Ruddlesden-Popper barium orthostannate (I4/mmm, #139) by an optimally tuned hybrid (PBE-based) -> tuned share of exact exchange at short range 23.2 %, spread of the Wannier function that it's tuned on 1.51 Å²
chromium(III) fluoride (R-3c, #167), (10-14) surface by r²SCAN+U -> surface energy 1.00 J/m²
BaMg₅Ag₂ (Immm, #71) by DFT (r2SCAN) -> density 3.83 g/cm³, energy above competing phases 25 meV/atom, states at Fermi level 0.62 per eV per atom
BGGSe (P1, #1) by DFT (r2SCAN) -> energy of formation -0.98 eV per atom
MgRh7 (Fm-3m), (110) surface by DFT (r2SCAN) -> work function 4.52 eV
Zr₄PtGa (P4/mcc, #124), (211) surface by the study of a molecule's splitting in DFT (r²SCAN, on a path from the gas that only a learned potential relaxed) (remark: on (211)) -> barrier to splitting gaseous H2O in r2SCAN 0.00 eV
Nd₄V₅Si₄O₂₂ (P-1, #2) by r²SCAN+U -> shear modulus 82 GPa, Young's modulus 211 GPa
Al₂SiTe (I-42d, #122) by r²SCAN+rVV10 -> energy of formation -0.18 eV per atom
(NO2)8TaSb7F48 (Immm) by hybrid DFT (HSE06) -> theoretical band gap 5.75 eV
ScTi3N4 (C2/m) by DFT (r2SCAN) -> volume 9.9 Å³ per atom
eulytine (bismuth orthosilicate) by r²SCAN+rVV10 -> shear modulus 58 GPa, Young's modulus 137 GPa
Tm₂TiO₅ (Pnma, #62), start: r²SCAN by G0W0 from r²SCAN (remark: 4f levels left out) -> least direct gap by G0W0 from r2SCAN 5.97 eV, excess of the least direct gap over the band gap by G0W0 from r2SCAN 0.13 eV
lead sulfite (P2₁/m, #11) by hybrid DFT (HSE06) -> volume 15.0 Å³ per atom [measured: volume = 14.77 Å³/atom (diffraction)]
CuAsTe (Pnma, #62), (100) surface by DFT (r2SCAN) (remark: on (100), C next to Cu, O to Te) -> barrier to splitting adsorbed CO2 in r2SCAN 2.69 eV, barrier to splitting gaseous CO2 in r2SCAN 2.559 eV, energy of CO2's fragments side by side in r2SCAN 2.33 eV, transition-state energy for splitting CO2 in r2SCAN 2.56 eV
Al(SO₄)F (P-1, #2) by r²SCAN+rVV10 -> energy of formation -2.43 eV per atom
KSn₃As₃ (Pnma, #62), (102) surface by DFT (r2SCAN) -> surface energy 0.39 J/m²
CdInAlO₄ (Cmcm, #63) by DFT (r2SCAN) -> density 6.10 g/cm³, energy above competing phases 60 meV/atom, cohesive energy 4.78 eV/atom
lithium nitridovanadate (P-43m, #215) by DFT (r2SCAN) -> volume 9.1 Å³ per atom [measured: Li7VN4 (P42/nmc): volume = 9.29 Å³/atom (diffraction)]
Ca8ZrTi15O40 (Cm) by r²SCANh -> volume 12.8 Å³ per atom
orthorhombic strontium uranate by DFT-PBEsol -> volume 14.7 Å³ per atom
HfCo₄Ge₂ (P4₂/mnm, #136) by DFT (r2SCAN) -> volume 13.3 Å³ per atom
TbCu₄Ag (F-43m, #216) by DFT (r2SCAN) -> density 9.74 g/cm³, energy above competing phases -39 meV/atom, states at Fermi level 0.54 per eV per atom
Sr₇Ge₃O₂ (Cmmm, #65), (010) surface by DFT (r2SCAN) -> adsorption energy of whole N2 in r2SCAN -0.19 eV
alacranite (As8S9) (P2/c), (001) surface by r²SCAN+rVV10 -> surface energy 0.19 J/m²
CaAl₄ (I4/mmm, #139) by DFT (r2SCAN) -> density 2.35 g/cm³, energy above competing phases 1 meV/atom, cohesive energy 3.52 eV/atom, states at Fermi level 0.28 per eV per atom [measured: CaAl4 (phase not stated): density = 2.33 g/cm³ (X-ray density)]
InGeSe₃ (P-31m, #162) by hybrid DFT (HSE06) -> theoretical least direct gap 1.83 eV, theoretical band gap with spin-orbit coupling 1.38 eV
Zr₄GaN₂ (Cmcm, #63), (130) surface by the study of adsorption in HSE06 (starting from r²SCAN's structures) -> adsorption energy of H by HSE06 -1.54 eV
stillwellite-type BaBAsO₅ by DFT (r2SCAN) -> shear modulus 44 GPa, Young's modulus 112 GPa
Zr15NiSi16 (Cm) by DFT (r2SCAN) -> shear modulus 82 GPa, Young's modulus 207 GPa
Zr5Sn3Si (P63/mcm), (10-10) surface by DFT (r2SCAN) (remark: on (10−10), next to Zr) -> barrier to splitting adsorbed CH4 in r2SCAN 0.43 eV, barrier to splitting gaseous CH4 in r2SCAN 0.327 eV, energy of CH4's fragments side by side in r2SCAN -0.45 eV, transition-state energy for splitting CH4 in r2SCAN 0.33 eV
Mn₄FeGa (C2/m, #12), NSP calculation by DFT (r2SCAN) -> volume 10.9 Å³ per atom
Na2UGeO6 (P21/m) by r²SCAN+rVV10 -> net moment 0.00 μB per atom